HSE06 predicts that Zr2Ru3PtSi2Ge (Amm2) has a cell volume per atom of 15.2 Å^3/atom. LAK gives PbSiGe2 (Pmm2) ((001) plane strained biaxially by -0.75%) a density of states N(E) averaged over approximately EF ± 0.2 eV of 0.044 states/eV per atom. r2SCAN predicts that ε1-Cu3Ge (Pmmn) (+1.6% uniaxial strain along [010]) has a calculated energy band gap of 0.00 eV. MACE-MPA-0 (machine-learned potential) gives CsInBiH (P3m1) a single-crystal elastic constant C44 of 13.52 GPa, a polycrystalline Poisson's ratio ν (Hill average) of 0.287, a polycrystalline longitudinal sound velocity of 2.534 km s⁻¹, a vt (polycrystal) of 1.386 km s⁻¹ and a ΘD (elastic) of 142.1 K. PBEsol predicts that Gd3Co2Zn (P4/mmm) (remark: doubtful) has a vt (polycrystal) of 1.874 km s⁻¹ and a ΘD (elastic) of 232.1 K. PBEsol predicts that TeS (P1) has a lattice parameter a of 4.040 angstrom, a c of 10.47 angstrom, a theoretical density of 5.129 g/cm3, a mean NN distance of 2.384 angstrom and a distance from S to its farthest first-shell neighbor of 2.542 angstrom. N12-SX gives Ba2UMnS6 (Fm-3m) a net magnetization of 0.50 Bohr magnetons per atom. HSE06 gives Nb5WCo4 (P4/mmm) a lowest zone-centre optic mode frequency (negative when imaginary) of 32.80 cm-1. HSE06 predicts that MgHgZn2S4 (I-42m) has a lattice parameter a of 5.571 angstrom, a c of 11.34 angstrom, a theoretical density of 4.567 g/cm3 and a mean NN distance of 2.397 angstrom. SevenNet-l3i5+D3(BJ) (machine-learned potential) predicts that CCl3F3Si (C2/m) (P = 1 GPa) (remark: without LO-TO splitting) has a highest Γ-point phonon frequency of 1134 cm-1. PBEsol gives Sc8BiSbTe6 (Fmm2) a calculated energy band gap of 0.00 eV. r2SCAN gives ScNiBi2 (P4/nmm) (P = 1 GPa) a relative volume change of -1.320 %. SCAN predicts that LaPtGaN (P4/nmm) (remark: doubtful: it includes the strain energy of another functional's geometry) has a formation energy per atom of -1.23 eV/atom. r2SCAN+D3(BJ)-ATM predicts that Rh2ZnPdBi8 (Cmmm) has a cell volume per atom of 25.7 Å^3/atom. rVV10 predicts that LaTiNi2Ge2 (P-3m1) ((0001) plane strained biaxially by +1%) has a density of states N(E) averaged over approximately EF ± 0.2 eV of 0.684 states/eV per atom. optB88-vdW predicts that CdSc2O4 (P-42m) has a hole eff. mass (directional harmonic avg.) of 1.971 m_0. PET-MAD-S 1.6 (machine-learned potential) gives ZrV2WN2 (P2_1/m) a configurational energy (P4mm ordering taken as zero) of -98.09 meV/atom. r2SCAN predicts that Sc2In2P3F3 (C2) (-1.5% uniaxial strain along [010]) has a calculated energy band gap of 0.71 eV. PBEsol+U predicts that double perovskite Ba2NiWO6 has a maximum site-projected spin moment of 1.768 μB. As measured, Ba2NiWO6 (Fm-3m) has an ordered moment of 2.3 μB (perovskite, for Ni, neutron diffraction). PBEsol predicts that Nb3Ti2Mo2 (R-3m) has a bulk elastic modulus of 181 GPa. rev-vdW-DF2 predicts that beta-TeO2 ((001) plane strained biaxially by -4.5%) has a cell volume per atom of 14.6 Å^3/atom. Experimentally, unstrained TeO2 (Pbca) has a volume of 15.36 Å³/atom (diffraction). PBEsol predicts that LuIn2BiTe4 (P2/m) (on the lattice of LaIn2BiTe4) (remark: doubtful: differences from other cells or methods may come from unequal k-meshes, smearings or other settings) has a G_VRH of 18.21 GPa and a Young's modulus E in the Hill approximation of 44.90 GPa. HISS+SOC predicts that Pd6AuAg (P4/mmm) (lattice fixed to that of Pd6AuCu) (remark: doubtful) has a density of states N(E) averaged over approximately EF ± 0.2 eV of 0.686 states/eV per atom. r2SCAN+D3(BJ) gives C2N2Se3 (Pnma) (lattice fixed to that of C2N2S3) a mean NN distance of 1.521 angstrom and an average first-shell bond length around the Se site of 2.085 angstrom. r2SCAN predicts that Ba8LaYN10 (P4) has a theoretical density of 5.759 g/cm3, a mean NN distance of 2.482 angstrom, a lattice parameter a of 8.450 angstrom, a c of 5.921 angstrom and an average first-shell bond length around the N site of 2.725 angstrom. rev-vdW-DF2 gives VSn3S8 (P3m1) a cell volume per atom of 21.8 Å^3/atom. rVV10 gives WV2SnS8 (P2/m) a net magnetization of 0.17 Bohr magnetons per atom. HSE06 gives Lu2ZnSi2 (Immm) (remark: doubtful: it includes the strain energy of another functional's geometry) a formation energy per atom of -0.64 eV/atom. TASK predicts that LiBaYICl5 (P1) has a calculated minimum direct band gap of 5.598 eV. PBEsol predicts that NaCl3 (R-3m) (-0.5% uniaxial strain along [1-100]) has a theoretical density of 1.841 g/cm3, a mean NN distance of 2.409 angstrom, a d_min(Cl–first shell) of 2.274 angstrom, a distance from Cl to its farthest first-shell neighbor of 2.274 angstrom and an avg. transverse strain εT of 0.217 %. HSE06 predicts that In3PAsSb (Pm) (-3.6% uniaxial strain along [100], other dimensions held) has a strong optical absorption onset E_onset at 10 μm⁻¹ of 2.054 eV, a R(589 nm) of 35.32 %, an index of refraction at 589 nm of 3.855, an index of refraction at 193 nm of 1.274 and a 193 nm extinction coefficient of 2.558. LDA predicts that C5H3I2N (Fmm2) has a formation energy per atom of 0.06 eV/atom.